According to B3PW91, stannite Cu2ZnSiTe4 in I-42m, No. 121 has a volume of 27.0 Å³/atom. According to r2SCAN, Hf2Zr2CN3 in Cmmm, No. 65 has a volume of 12.1 Å³/atom. At the MACE-MPA-0+D3(BJ) (machine-learned potential) level, Ba2CuAgCd2S5 in Cm, No. 8 (biaxial ε_∥ = +1.5%, (001) plane) shows a volume of 23.6 Å³/atom. According to PBEsol, Mg2SiGePSb3 in P1, No. 1 has a volume of 27.8 Å³/atom. At the HSEsol level, Sr2CuPdCl8 in Fmmm (remark: not the ground state) shows a volume of 24.4 Å³/atom. At the PET-OMat-S (machine-learned potential) level, CdGa2Se2 in R-3m, No. 166 shows a volume of 29.4 Å³/atom. According to SevenNet-l3i5 (machine-learned potential), Ti3Fe2Zn in P4/mmm, No. 123 (pressure: 2.5 GPa) has a volume of 13.5 Å³/atom. At the PET-MAD-S 1.6+D3(BJ) (machine-learned potential) level, LaFBr2 in P63/mmc, No. 194 (+1.5% uniaxial deformation along [11-20]) shows a volume of 26.8 Å³/atom. According to r2SCAN, Cs2NaInBr4 in P2/m has a volume of 39.5 Å³/atom. According to HSE06, ReB2 in R-3m, No. 166 (biaxial ε_∥ = +1.6%, (10-10) plane) has a volume of 9.0 Å³/atom. Measurements on unstrained ReB2 (P63/mmc) find a volume of 9.08 Å³/atom (diffraction). At the r²SCAN+SOC level, Cu2Al in P-3m1, No. 164 shows a volume of 12.3 Å³/atom. At the r²SCAN+SOC level, Pt4Ge4TeS3 in R3, No. 146 shows a volume of 18.1 Å³/atom. According to PBEsol, BaSr2Ca3 in P4/mmm, No. 123 has a volume of 46.9 Å³/atom. At the HSE06 level, Au5InF8 in I-4m2, No. 119 shows a volume of 15.3 Å³/atom. According to r2SCAN, Re2S2TeSe in Imm2 has a volume of 20.3 Å³/atom. According to PBEsol, InB3P2As2 in Amm2 has a volume of 15.9 Å³/atom. At the MACE-MPA-0 (machine-learned potential) level, InGa6N4Sb3 in Cm, No. 8 shows a volume of 18.8 Å³/atom. At the EAM (force field) level, Cu3Au-type TiPt3 (-2% uniaxial deformation along [111]) shows a volume of 15.4 Å³/atom. Experiment gives unstrained TiPt3 (Pm-3m) a volume of 14.80 Å³/atom (diffraction). According to TM, In2AlP2As in P3m1 (-4.5% biaxial strain in the (0001) plane) has a volume of 22.9 Å³/atom. At the r2SCAN level, In3GaAlN5 in R3m, No. 160 (biaxial ε_∥ = +1.5%, (10-10) plane) shows a volume of 13.9 Å³/atom. At the vdW-DF level, rock-salt SrSe in Fm-3m shows a volume of 32.7 Å³/atom. Measurements on SrSe (Fm-3m) find a volume of 30.23 Å³/atom (diffraction). According to r2SCAN, PdCuS2 in Pmna, No. 53 has a volume of 18.4 Å³/atom. According to BEEF-vdW, HgCd3O4 in Pmmm (+1.5% uniaxial strain along [010]) has a volume of 14.4 Å³/atom. According to PBEsol, chalcopyrite BeSiN2 (pressure: 7.5 GPa) has a volume of 8.2 Å³/atom. When BeSiN2 (Pna21) at ambient pressure is measured, the volume is 8.36 Å³/atom (diffraction).